DFT results

Compound; Space group; Case; expt.; Method; Atomic volume [Å3/atom]
In2Cu4La; I4/mmm; -; -; r2SCAN+SOC; 17.8
Zr2C (dizirconium carbide); P-3m1; -; -; revTPSS; 17.1
LuCuO2; R-3m; +2% biaxial strain in the (10-10) plane; -; MACE-MPA-0 (machine-learned potential); 15.0
AuAgLu2Sr2S6; Amm2; -; -; HSE06; 22.5
NbAu3S3Te; R3m; -; -; HISS; 27.1
CuAu3; I4/mmm; (100) biaxial strain, ε = -2.4%; unstrained CuAu3 (Pm-3m): volume 17.07 Å³/atom (diffraction); r2SCAN+D4; 15.9
AlB2-type NbB2; P6/mmm; -; -; r²SCAN; 9.2
LaMg4Ge3; P4/mmm; -; -; PET-OMAD-S (machine-learned potential); 21.7
NiTe; R-3m; -; NiTe (P63/mmc): volume 18.15 Å³/atom (diffraction); optB86b-vdW; 21.0
CdSrO2; P3121; -; -; LDA; 17.0
TaC (tantalum carbide); P-62m; -; TaC (Fm-3m): volume 11.04 Å³/atom (diffraction); PBEsol; 11.9
Al4Se3SCl4; P3m1; -; -; PET-OMAD-S+D3(BJ) (machine-learned potential); 23.8
ScLuSi2O7; C2; -; -; r²SCAN; 12.0
Zr2S; P63/mmc; -; -; PBEsol; 19.7
Cd2Cs2SSe2; C2/m; (100) biaxial strain, ε = -1%; -; r²SCAN; 33.6
Al3In3Sb2As4; P3m1; under 3 GPa; -; PBEsol; 26.3
PbAg2BeSe4; I-4; -; -; SCAN+rVV10; 24.7
CO2 (carbon dioxide); C2; -; CO2 (Pa-3): volume 14.82 Å³/atom (150 K, diffraction); PBEsol; 9.2
ZrAg2SeTe2; Cmc21; -; -; PET-OMat-S (machine-learned potential); 26.4
RuTi2; P4/mmm; -; -; r2SCAN+SOC; 15.3
Sr3BaO4; Pm-3m; (001) biaxial strain, ε = +2%; -; PBEsol; 18.5
ZnMg3Se4; R-3m; under 5 GPa; -; PET-OMat-S (machine-learned potential); 19.2
Nb10CoIr; C2/m; -; -; PBEsol; 16.5
VAu; Cmmm; -; -; LDA; 14.7
Ga3AlN3Sb; Cm; +1.2% biaxial strain in the (001) plane; -; r²SCAN; 14.7
Cd3PbSe3Te; Pmm2; (010) biaxial strain, ε = +1.5%; -; r2SCAN+rVV10; 32.8
W3MoS3Se5; P3m1; +1% biaxial strain in the (0001) plane; -; PET-OMAD-S+D3(BJ) (machine-learned potential); 18.2
scheelite-type lutetium orthovanadate; I41/a; -; LuVO4 (I41/amd): volume 12.80 Å³/atom (298 K, diffraction); HSE06; 11.4
InNi9Sb2; P-3m1; -; -; MACE-MPA-0 (machine-learned potential); 12.9
RbWF6 (rubidium hexafluorotungstate(V)); R-3; -; -; LDA; 14.0
BaGeP2; I-42d; -; -; r²SCAN; 25.9
CdB2GeO6; R-3; -; -; HSE06; 9.7